According to MACE-MPA-0 (machine-learned potential), Fe2Co2PdNi3 [Pmm2] (+3% biaxial strain in the (001) plane) has a V/N of 12.2 Å3/atom.
At the PBEsol level, InGaAl2N4 [P-42m] shows a static relative permittivity of 10.1.
At the HSE06 level, tetragonal perovskite lead titanate (+2.4% uniaxial strain parallel to [110]) shows a computed Eg^dir of 3.220 eV.
According to PBE, Sc4YN5 [I4/mmm] has a V/N of 12.2 Å3/atom.
At the PBE level, lithium indium oxide (LiInO2) [I41/amd] ((001)-plane biaxial strain: +2.4%) shows a computed Eg^dir of 2.255 eV.
At the PW91 level, InGa2AlO6 [Cm] (P = 9 GPa) shows a me* of 0.25 m_e.
According to WC, hcp Y [P63/mmc] (at 4 GPa) has a density of states N(E) averaged over approximately EF ± 0.2 eV of 1.915 states/eV per atom and a Fermi-surface average of vF of 2.596 10⁵ m/s.
At the PBE+D4 level, In4TeSe2S [P3m1] (P3m1 site ordering, fraction of unlike pairs = 12%) shows a V/N of 30.0 Å3/atom.
At the PBEsol level, Sr2SnTiO6 [P4/mmm] shows a mass density of 5.763 g/cc, a mean NN distance of 2.120 Å, a lattice parameter along the a axis of 3.987 Å, a cell parameter along the c axis of 7.935 Å and a mean bond length between the Sr site and its 12 nearest neighbours of 2.815 Å.
According to PBE, NaLiNb2O6 [R3] (+1.5% uniaxial strain parallel to [0001]) has a mean lateral strain ε_lat of -0.329 %.
According to WC, SrPbTi2O6 [P4/mmm] (remark: doubtful) has a hole conductivity effective mass (directional harmonic mean) of 1.458 m_e.
According to PBE, CuSb2Au [Cmmm] has a density of states N(E) averaged over approximately EF ± 0.2 eV of 0.410 states/eV per atom.
At the PET-OMat-S (machine-learned potential) level, a nanosheet of Bi2SSeTe (both in-plane lattice constants changed by +0.75%) (remark: without LO-TO splitting) shows a highest phonon wavenumber at q = 0 (without LO–TO splitting) of 208 cm-1.
At the TPSS level, TaBi2SbO10 [P4mm] shows a density of states N(E) averaged over approximately EF ± 0.4 eV of 0.225 states/eV per atom.
At the WC level, Ag4InBi [P-6m2] shows a density of states N(E) averaged over approximately EF ± 0.2 eV of 0.291 states/eV per atom.
According to PBE+U, Sr2Sc2FeO6 [P1] has a magnetization M of 0.00 μB per atom.
According to PBE, CrFeSi [P21/m] has a V/N of 11.8 Å3/atom.
According to PBE, Pd2Ni2PtSi3 [Pm] has an E_form of -0.41 eV/atom.
According to AM05, Zr2Nb3N5 [I4/mmm] has a computed bandgap energy of 0.00 eV.
At the rev-vdW-DF2 level, MoSnS2Te2 [P-6m2] (P = 3 GPa) shows a V/N of 22.2 Å3/atom.
At the SevenNet-l3i5 (machine-learned potential) level, Hf2Zr2TiN5 [R-3m] (+1% biaxial strain in the (0001) plane) shows a strain energy of 2.964 meV atom⁻¹ and an average in-plane stress (tensile positive) of 4.079 GPa.
According to HSE06@PBE, ZrSiC2 [P63mc] (-0.75% uniaxial strain parallel to [0001]) has a computed bandgap energy of 1.62 eV.
According to MACE-MPA-0 (machine-learned potential), CsTiBr3 [P63/mmc] has a V/N of 34.3 Å3/atom. When it is measured, the volume is 32.27 Å³/atom (diffraction).
According to PBE+U, Ba3CrTaO7 [I4mm] has a maximum spin magnetic moment on a single atom of 2.900 μ_B.
According to SevenNet-0 (machine-learned potential), Mn3Pt3Ni2 [P4mm] (remark: not the ground state) has a minimum optical phonon frequency ω_min at the Γ point (imaginary modes negative) of 49.41 cm-1.
According to PBEsol, Hf2Cd [I4/mmm] (remark: without LO-TO splitting) has a highest phonon wavenumber at q = 0 (without LO–TO splitting) of 142 cm-1.
According to GFN1-xTB (tight binding), hexagonal gallium nitride has a V/N of 13.0 Å3/atom. Measurements on GaN (P63mc) find a volume of 11.52 Å³/atom (diffraction).
According to PBE, Ag2Cl3 [R-3c] has a V/N of 23.6 Å3/atom.
According to PET-OMAD-S (machine-learned potential), Ag3Sn [P-6m2] has a V/N of 18.8 Å3/atom. In experiments on Ag3Sn (Pmmn), the volume is 18.49 Å³/atom (diffraction).
At the CHGNet 0.3.0 (machine-learned potential) level, a nanosheet of MoSSe (both in-plane lattice constants changed by +2%) shows a minimum optical phonon frequency ω_min at the Γ point (imaginary modes negative) of 149.1 cm-1.
At the r²SCAN level, Tl2LiFeF6 [P-3m1] shows a magnetization M of 0.50 μB per atom.
At the PBEsol level, La2Ti2O7 [Cmc21] (+1% biaxial strain in the (001) plane) (remark: doubtful) shows a hole conductivity effective mass (directional harmonic mean) of 3.796 m_e.